First-principles data

PET-MAD-S 1.6+D3(BJ) (machine-learned potential) run on hexagonal cadmium sulphide, under biaxial strain of -1.2% in the (0001) plane finished: average volume per atom = 24.7 A^3/atom; vs measured: unstrained CdS (P63mc): volume 25.12 Å³/atom (diffraction)
DFT (PBEsol) run on PbSiGe2 in P-4m2 (remark: doubtful) finished: near-Fermi-level density of states (DOS, window half-width ≈ 0.2 eV) = 0.113 states/eV per atom